At the LDA level, TiTaSiGe (Pmm2) (uniaxially strained by +2% along [010], zero transverse strain) shows a calculated band gap of 0.00 eV.
According to LDA, ordered Si0.5Ge0.5O2 (Cmmm) (uniaxially strained by +3% along [001], zero transverse strain) has a calculated band gap of 2.09 eV.
At the HSE06 level, Hf2TiS3Se3 (Cm) (-1.5% biaxial strain parallel to (001)) shows a calculated band gap of 0.72 eV.
At the PBEsol level, AlNbO4 (P21/c) (under an applied pressure of 6 GPa) shows a calculated band gap of 1.66 eV.
According to SCAN, InAl6Sb7 (R3m) (keeping the InGa6Sb7 lattice) has a calculated band gap of 0.94 eV.
At the PBEsol level, a two-dimensional (2D) nanosheet of MoSeTe shows a calculated band gap of 1.40 eV.
According to HSE06, PbZn4SeTe4 (R3m) has a calculated band gap of 0.98 eV.
At the optB88-vdW level, Li4TiS4 (I-42m) shows a calculated band gap of 2.40 eV.
At the HSE06 level, ZrI4 (P2/c) (-2.4% strain applied along the [100] axis) shows a calculated band gap of 2.58 eV.
Measurements on unstrained CdSe (hexagonal, P63mc) find a band gap of 1.8 eV. At the PBE level, wurtzite CdSe (P63mc) (-1% uniaxial strain along [0001]) shows a calculated band gap of 0.56 eV.
According to WC, SnGeSi8C10 (Pm) has a calculated band gap of 0.98 eV.
According to B3LYP, KScF4 (I-4m2) has a calculated band gap of 8.28 eV.
When LaBiFe2O6 (orthorhombic perovskite, Pnma) is measured, the band gap is 2.17 eV (ceramic, UV-Vis-NIR diffuse reflectance). According to WC, LaBiFe2O6 (R32) (without spin polarization) has a calculated band gap of 0.00 eV.
According to LAK, a two-dimensional (2D) nanosheet of Bi5SbS9 (biaxial in-plane strain ε = +2%) has a calculated band gap of 1.25 eV.
According to PBEsol0, 4H-Ge (P63/mmc) (+3% biaxial strain in the (10-10) plane, other dimensions held) has a calculated band gap of 0.81 eV.
At the PBE+D4 level, BaN2 (C2/c) shows a calculated band gap of 0.00 eV.
At the PBE level, W3Pt2Si4 (C2/m) shows a calculated band gap of 0.00 eV.
At the PBE level, CoMo (Pm-3m) (on the lattice of WMo) shows a calculated band gap of 0.00 eV.
At the HSE06 level, ordered Ge0.75Si0.25 (P3m1) shows a calculated band gap of 0.53 eV.
At the PBE level, Pb2TiSnO6 (P4/mmm) (keeping the Ba2TiSnO6 lattice) shows a calculated band gap of 1.73 eV.
Experiment gives LiCoPO4 (Pnma) an optical gap of 4.6 eV (powder, main absorption edge in diffuse reflectance). According to HSE06, LiCoPO4 (I-4) has a calculated band gap of 5.11 eV.
According to rev-vdW-DF2, HfZrSi2O8 (Amm2) (at 3 GPa) has a calculated band gap of 2.62 eV.
According to GLLB-SC, BiCl3 (Pm-3m) (+1% biaxial strain parallel to (001)) has a calculated band gap of 2.37 eV.
At the LDA level, Ag5NiSn2 (Pmm2) (-2% strain applied along the [100] axis) shows a calculated band gap of 0.00 eV.
According to r2SCAN, RbNaS (P4/nmm) has a calculated band gap of 3.05 eV.
At the HSE06@PBE level, Ge2SiN4 (P21/m) shows a calculated band gap of 4.62 eV.
According to PBE, SnGeSi4N8 (Pm) (+0.5% biaxial strain in the (001) plane) has a calculated band gap of 2.57 eV.
According to PBE, a two-dimensional (2D) nanosheet of FeSbSe4 (remark: not the ground state) has a calculated band gap of 0.00 eV.
At the r2SCAN level, Y2Sc3InN6 (P3m1) shows a calculated band gap of 0.81 eV.
According to HSEsol, LiScS2 (P3m1) (+1.5% biaxial strain parallel to (0001)) has a calculated band gap of 1.79 eV.
In experiments on Si (Fd-3m), the band gap is 1.11 eV (300 K). According to HSE06, R8 Si has a calculated band gap of 0.21 eV.
At the SCAN level, TiPdPt2Si3Ge (Pm) (-2.25% uniaxial strain along [001]) shows a calculated band gap of 0.00 eV.